Computed values

## In3Al2YTe6 (C2/m)
DFT-PBEsol results
energy of formation: -0.46 eV/atom

## SrPb3Te4 (Cmmm)
DFT-r2SCAN results
theoretical widest gap near the Fermi level: 1.319 eV
theoretical gap between filled and empty levels: 1.319 eV

## body-centered cubic Au, substitutional Sc impurity (ScAu), substitution level 1/32
SOGGA results
remark: doubtful
substitution energy: -2.38 eV

## Sn3Sc5 (P63/mcm), neutral Sn vacancy (VSn), supercell of 32 atoms
OFR2 results
density of states within about 0.4 eV of the Fermi level: 0.838 states/eV per atom

## Ca4LiB3N6 (Im-3m), Ge replacing B (GeB), substitution level 1/6
DFT-PBEsol results
net spin moment of the cell: 1 μB
largest spin moment on one atom: 0.185 μB

## TiPdZnAl (F-43m)
PET-OMAD-S (machine-learned potential) results
bulk modulus: 136 GPa

## BiSb2Te4 (R-3m)
HSE06+D3(BJ) results
remark: doubtful
density of states within about 0.4 eV of the Fermi level: 0.416 states/eV per atom

## ZrSc2Mg (P4/mmm), W replacing Zr (WZr), substitution level 1/8
DFT-HSE06 results
substitution energy: 1.27 eV

## (110) BiAgSr2 surface (Fm-3m), 5.6 Å thick layer
DFT-HSE06 results
ionization energy: 2.96 eV

## CdPb3SSe3, sheet
HISS results
remark: doubtful
electron affinity: 3.14 eV

## (110) AlRhIrMg surface (F-43m), 4.3 Å thick layer
r²SCAN+SOC results
theoretical band gap: 0.00 eV

## RbIO3 (Pmn21), P replacing O (PO) (2-fold site), substitution level 1/24
DD-r²SCANH results
theoretical gap between filled and empty levels: 3.166 eV
net spin moment of the cell: 1 μB
largest spin moment on one atom: 0.503 μB

## Na3Sn2F6Cl (R-3c), Pb substituting for Na (site 2 of 2), 1 in 6
DFT-PBEsol results
theoretical widest gap near the Fermi level: 1.577 eV
theoretical gap between filled and empty levels: 0.000 eV
measured: undoped Na3Sn2F6Cl (R-3c): optical gap = 3.88 eV (UV-vis-NIR diffuse reflectance edge)

## SrTl2SnCl6 (R3)
M08-HX results
theoretical widest gap near the Fermi level: 5.852 eV
theoretical gap between filled and empty levels: 5.852 eV

## (100) MnCs2F2Cl4 surface (I4/mmm), 6.9 Å thick layer
DFT-r2SCAN results
largest spin moment on one atom: 2.670 μB

## Ga4In3Ge2 (P-62m)
optB88-vdW results
density of states within about 0.2 eV of the Fermi level: 0.386 states/eV per atom

## AuPd6Fe2 (Fmmm)
EAM (force field) results
shear modulus (Hill average): 51.80 GPa
Young's modulus (Hill average): 142.3 GPa
Poisson's ratio (Hill average): 0.374
longitudinal speed of sound in a polycrystal: 4.586 km/s
transverse speed of sound in a polycrystal: 2.059 km/s
elastic Debye temperature: 284.9 K

## Pb2TlLiO6 (R3), Sc replacing Pb (ScPb) (site 2 of 2), substitution level 1/8
r²SCAN+rVV10 results
remark: doubtful: it includes the strain energy of another functional's geometry
substitution energy: -5.15 eV

## Zr2Ni2Li (P4/mbm)
DFT-HSE06 results
density of states within about 0.4 eV of the Fermi level: 0.536 states/eV per atom

## Ag3Au2 (I4/mmm)
vdW-DF-cx results
density of states within about 0.4 eV of the Fermi level: 0.246 states/eV per atom

## Sn2RhNiLa (P4/nmm), neutral Ni vacancy (VNi), 30-atom supercell, referenced to the pure elements
r²SCAN+rVV10 results
remark: doubtful: it includes the strain energy of another functional's geometry
defect formation energy: 0.87 eV

## ilmenite TiNiO3, La replacing Ti (LaTi), substitution level 1/8
TASK results
remark: not the ground state
net spin moment of the cell: 17 μB
largest spin moment on one atom: 1.743 μB

## CuNiPd (I4mm), neutral Cu vacancy (VCu), 27-atom supercell, referenced to the pure elements
DFT-HSE06 results
remark: doubtful: it includes the strain energy of another functional's geometry
defect formation energy: -0.48 eV

## Al3CoLa3Si2, (10-10) film, film thickness ~12 Å, plane indexed on the ordered lattice, Sc replacing the outermost La atoms
DFT-PBEsol results
density of states within about 0.2 eV of the Fermi level: 0.579 states/eV per atom